| crystal | space group | functional | calculated band gap [eV] | measured |
|---|---|---|---|---|
| Cu3 Sn1 | P-6m2 | GGA-PBEsol | 0.00 | Cu3 Sn1 (phase not stated): band gap 0 eV (a metal, no gap) |
| AgCu2N | P4/mmm | LDA | 0.00 | - |
| orthorhombic tridymite (silicon dioxide) | C2221 | GGA-PBE | 5.53 | SiO2 (phase not stated): band gap 9.0 eV (indirect) |
| alpha-iron | - | r²SCAN | 0.00 | band gap 0 eV (a metal, no gap) |